Simulation summary

DFT-PBEsol gives the HfMoN₂(112̄0) surface (No. 187) (7.3 Å film) a density of states within about 0.2 eV of the Fermi energy of 0.547 states/eV per atom.

DFT-PBE predicts that WTiC₂ (No. 166) has a V/N of 10.3 Å3/atom.

DFT-PBE predicts that the HgAg₃(111) surface (No. 221) (4.7 Å film) has a density of states within about 0.2 eV of the Fermi energy of 0.395 states/eV per atom.

DFT-PBEsol gives a magnesium substitutional on bismuth in CsBi₂ (No. 227) (1 in 16) an a of 9.593 Å, an average nearest-neighbor distance at the 6-coordinate dopant site of 3.306 Å and a relative change in volume per atom of -0.903 %.

DFT-r2SCAN predicts that the TiTaRu₂(110) surface (No. 123) (8.7 Å film) has a vacuum work function of 4.61 eV.

DFT-PBE gives a tin substitutional on chromium in fcc CrH₂ (1 in 8) (remark: not the ground state) a substitution energy E_sub of 2.72 eV.

DFT-r2SCAN predicts that In₄AsSb₃ (No. 215) has a V/N of 33.5 Å3/atom.

PET-OMat-S (machine-learned potential) predicts that Li₂ZnCdP₂ (No. 115) has a C44 of 44.97 GPa.

PBE0@PBE gives the wurtzite CdTe(101̄0) surface (No. 186) (12.1 Å film) a calculated E_g of 2.54 eV. In the lab, CdTe (P63mc) shows a band gap of 1.47 eV (film, UV-Vis absorption).

DFT-PBE predicts that Cd2ZnS2Se (P3m1) has a V/N of 25.2 Å3/atom.

DFT-PBE gives Bi substituting for Sn (site 2 of 3) in CdSn5O6 (Pmm2) (1 in 10) a density of states within about 0.4 eV of the Fermi energy of 0.126 states/eV per atom.

DFT-PBE gives an oxygen substitutional on nitrogen (next to 3 Sn and 1 Zr) in Zr₃Sn₃N₈ (No. 166) (1 in 16) a calculated widest band gap in the vicinity of the Fermi level of 1.434 eV and a calculated HOMO-LUMO energy gap ΔE_HL of 0.000 eV.

PET-OMAD-S (machine-learned potential) gives KNaY4Cu2S8 (Amm2) a Voigt–Reuss–Hill shear modulus of 30.46 GPa, a polycrystalline Young's modulus (Hill) of 77.06 GPa, a highest Γ-point phonon frequency of the simulation cell of 337.2 1/cm and an energy of mixing ΔE_mix (reference states: KY₂CuS₄ and NaY₂CuS₄, both in space group Cmcm) of 1.390 meV atom⁻¹.

DFT-PBE gives TeSe5 (P1) (remark: doubtful) a calculated widest band gap in the vicinity of the Fermi level of 0.631 eV and a calculated HOMO-LUMO energy gap ΔE_HL of 0.631 eV.

DFT-PBEsol predicts that TiNiGe₂ (No. 31) has a V/N of 14.3 Å3/atom.

DFT-HSE06 gives a neutral selenium-on-molybdenum antisite in WMoS₃Se (No. 156) (24-atom cell) a calculated widest band gap in the vicinity of the Fermi level of 0.678 eV and a calculated HOMO-LUMO energy gap ΔE_HL of 0.245 eV.